Computed values

δ-TaNO (+0.75% equibiaxial strain in (001)) was studied in HSE, where its calculated lowest direct band-gap energy E_dir equals 2.977 eV. Measurements on unstrained TaNO (C2/m) find a smallest direct gap of 2.59 eV (powder, optical).
MgZn3S2Te2 (C2) was studied in GW (G0W0@r²SCAN), where its calculated lowest direct band-gap energy E_dir equals 2.970 eV.
Sr2ScBiO6 (R-3) (lattice parameters set to Ba2ScBiO6 values) was studied in GGA-PBEsol, where its calculated lowest direct band-gap energy E_dir equals 1.854 eV.
Mg3Cd2HgS6 (P3m1) was studied in HSE, where its calculated lowest direct band-gap energy E_dir equals 2.067 eV.
Within GW (G0W0@HSE06), Cu3TaS3Te (R3m) (+2.25% shear strain between [0001] and [1-100]) is found to have a calculated lowest direct band-gap energy E_dir of 3.312 eV.
Within HSE, KLaSeTe (R3m) is found to have a calculated lowest direct band-gap energy E_dir of 2.983 eV and a harmonic mean of the directional hole effective masses of 0.548 m₀.
HfSi2C3 (P3m1) was studied in HISS, where its calculated lowest direct band-gap energy E_dir equals 2.111 eV.
fergusonite lutetium niobate (C2/c) (+1% equibiaxial strain in (001)) was studied in HSE, where its calculated lowest direct band-gap energy E_dir equals 5.429 eV, its strain energy equals 1.580 meV per atom and its average in-plane stress (σ_xx + σ_yy)/2 (tensile > 0) equals 1.962 GPa.
Within HISS, Cs3LuBrCl5 (P1) is found to have a calculated lowest direct band-gap energy E_dir of 6.583 eV.
Within HSE, BaSb2Al2O7 (R32) (+2.4% [11-20] uniaxial strain, lateral dimensions fixed) is found to have a calculated lowest direct band-gap energy E_dir of 4.729 eV.
Within SCAN0, AuGaSe2 (P42/m) is found to have a calculated lowest direct band-gap energy E_dir of 4.752 eV.
Within HSE, CsH2I (Pmmn) (+2.4% biaxial strain in the (001) plane) is found to have a calculated lowest direct band-gap energy E_dir of 5.509 eV.
Within HSE, Sr2Ag2PAs (P-6m2) (3 GPa) is found to have a calculated lowest direct band-gap energy E_dir of 0.775 eV.
Within MGGAC, MgCd4S5 (I-4m2) is found to have a calculated lowest direct band-gap energy E_dir of 2.453 eV.
Within CAM-B3LYP, Cu2CdGeS2Se2 (Fmm2) is found to have a calculated lowest direct band-gap energy E_dir of 3.870 eV, a G_H of 30.13 GPa, a polycrystalline Young's modulus (Hill) of 78.26 GPa, a ν_H of 0.299, a longitudinal sound speed in the polycrystalline material of 4.561 km s⁻¹ and a shear sound speed (polycrystalline) of 2.444 km s⁻¹.
Cu2InAlO4 (C2/m) was studied in r²SCAN, where its calculated lowest direct band-gap energy E_dir equals 1.500 eV.
AlGaSb2O8 (P2) (+0.5% equibiaxial strain in (001)) was studied in GGA-PBEsol, where its calculated lowest direct band-gap energy E_dir equals 1.754 eV.
hafnium germanate (HfGeO4) (I41/a) (+1.2% equibiaxial strain in (001)) was studied in DD-RSH-CAM+SOC, where its calculated lowest direct band-gap energy E_dir equals 7.541 eV.
calcium titanate (CaTiO3) (R-3) (lattice parameters set to CaZrO3 values) was studied in LDA (VWN), where its calculated lowest direct band-gap energy E_dir equals 3.450 eV. Experimentally, unstrained CaTiO3 (orthorhombic perovskite, Pnma) has a smallest direct gap of 3.5 eV (Gamma-Gamma, approximate).
Within HSE, WMo3S6Te2 (P3m1) ((0001) biaxial strain, ε_∥ = +2.4%, ε_⊥ = 0) is found to have a calculated lowest direct band-gap energy E_dir of 1.346 eV.
Within r²SCAN, GaAl2P2As (P3m1) is found to have a calculated lowest direct band-gap energy E_dir of 2.047 eV.
Within BLYP, Ca2Cd3ZnO6 (C2) is found to have a calculated lowest direct band-gap energy E_dir of 1.267 eV.
Within HSE, Sc4Ga3N7 (R3m) (lattice parameters set to Sc4In3N7 values) is found to have a calculated lowest direct band-gap energy E_dir of 2.338 eV.
GeCd2Zn3O6 (R3) was studied in HISS, where its calculated lowest direct band-gap energy E_dir equals 3.350 eV and its harmonic mean of the directional hole effective masses equals 0.990 m₀.